1. Pd2GeSi (Pmn21), (100) surface, 7.0 Å film: GGA-PBEsol average nearest-neighbor distance 2.406 Å, extent of the slab's atomic coordinates along the surface normal 5.121 Å, min. internuclear distance 2.342 Å
2. Cu1 In1 S1 Se1 (P3m1): GGA-PBEsol stiffness matrix element C13 43.16 GPa, stiffness matrix element C33 109.9 GPa, stiffness matrix element C44 14.89 GPa, polycrystalline Poisson's ratio ν (Hill average) 0.373, longitudinal sound speed in the polycrystalline material 4.040 km/s, transverse wave speed cT in a polycrystalline solid 1.817 km/s
3. Ca1 Cu1 P1 (P6_3/mmc): rev-vdW-DF2 (remark: doubtful) electronic density of states near the Fermi level (within about 0.2 eV) 0.081 states/eV per atom
4. NaIn (Pm-3m): LDA (remark: doubtful: it includes the strain energy of another functional's geometry) formation energy -0.06 eV/atom
5. monoclinic As2Te3(1 0 0) surface, 7.0 Å thick: HSE06@PBE calculated direct gap Eg,dir 1.188 eV; vs expt.: bulk As2Te3 (C2/m): band gap = 1.0 eV (298 K)
6. alpha-GeSe (Pnma), 2D slab, 2 layers thick: GGA-PBE ionization energy 4.51 eV; vs expt.: GeSe (orthorhombic layered, Pnma): ionisation energy = 5.48 eV (XPS)
7. WSSe (P-3m1): PBE+D3(BJ) unit-cell edge length a 3.214 Å, unit-cell parameter c 12.46 Å, density ρ 8.787 g/cm3, average nearest-neighbor distance 2.452 Å, mean layer spacing 6.229 Å
8. Te1 Zn1(1 1 0) surface (F-43m), 8.7 Å thick: HSE06 CBM depth below vacuum 3.17 eV; vs expt.: Te1 Zn1 (cubic, F-43m): electron affinity = 3.5 eV
9. B3 C6 N2 P1 (P1): GGA-PBEsol electron effective mass 0.41 m_0
10. In1 N5 Sc4 (I4/mmm): PET-OMat-S+D3(BJ) (machine-learned potential) formation energy -1.66 eV/atom
11. Mg1 O2(11-20) surface (R-3m), 6.3 Å thick: r²SCAN CBM depth below vacuum 2.00 eV
12. Cu1 Mg2 (Fddd): GGA-PBEsol electronic density of states near the Fermi level (within about 0.4 eV) 0.335 states/eV per atom